Simulation summary

1. tetragonal STO: SevenNet-0 (machine-learned potential) mean atomic volume 12.3 Å³/atom [measured: volume = 11.84 Å³/atom (diffraction)]
2. Sb3GaSe3STe2 [Cm]: r²SCAN+D3(BJ) hole eff. mass (directional harmonic avg.) 0.586 m_0, ΔH_mix relative to Sb3GaSe4Te2 (Cm) and Sb3GaS4Te2 (Cm) 1.963 meV/atom
3. In3GaO6 [R3], neutral missing In atom (VIn) (site 2 of 3), calculated in a cell of 40 atoms: PBE+D3 total spin magnetic moment of the cell 3 μ_B, largest atomic spin magnetic moment 0.518 μ_B
4. Zn5HgS4Se2 [Cm]: PET-OMAD-S (machine-learned potential) shear modulus (VRH average) 28.21 GPa, Young's modulus (Voigt–Reuss–Hill average) 74.38 GPa, maximum zone-centre phonon frequency ω_max of the modelled cell 321.9 cm-1, ΔH_mix relative to Hg3S2Se (Cm) and Zn3S2Se (Cm) 4.739 meV/atom
5. Ag4SeTe [Pc]: r2SCAN mean atomic volume 21.8 Å³/atom
6. wurtzite beryllia (11-20), 10.8 Å slab: PW91 electron affinity (EA) 1.35 eV [measured: BeO (P63mc): electron affinity = 1.5 eV]
7. scandium oxysulfide (Sc2O2S) [I4/mmm]: MACE-MPA-0 (machine-learned potential) mean atomic volume 14.0 Å³/atom [measured: Sc2O2S (P63/mmc): volume = 13.43 Å³/atom (diffraction)]
8. 2H-tungsten disulphide, Ga replacing W (GaW), doped at 1 in 8, biaxially strained by +4.5% in the (0001) plane: r2SCAN (remark: doubtful) total spin magnetic moment of the cell 0.188 μ_B, largest atomic spin magnetic moment 0.046 μ_B
9. Hf8C5 [R-3m], N substituting for C (site 3 of 3), 1 in 10: PBEsol average DOS within approximately ±0.4 eV of the Fermi level 0.367 states/eV per atom
10. orthorhombic SrCuO2 (001), 3.9 Å slab: PBE+D3(BJ) ionization potential 4.17 eV
11. Zr2NbCN2 [Imm2]: LDA average DOS within approximately ±0.2 eV of the Fermi level 0.335 states/eV per atom
12. Mg2AlNbO6 [R3]: PBE average electronic part of the relative permittivity 3.974
13. iridium monosilicide (IrSi) [P2_13], neutral missing Si atom (VSi), in the iridium-rich limit, using a cell of 32 atoms: PET-OMAD-S+D3(BJ) (machine-learned potential) ΔEf 0.55 eV
14. bcc iron (110) [Im-3m], 5.9 Å slab: PBEsol average DOS within approximately ±0.2 eV of the Fermi level 1.144 states/eV per atom, largest atomic spin magnetic moment 2.535 μ_B
15. Janus SnSSe [P3m1], 2D form, 3 ML: PBE+rVV10L calculated minimum vertical band gap 1.024 eV
16. In2GaAl2P5 [Cm]: PBEsol CBM effective mass 0.34 m_0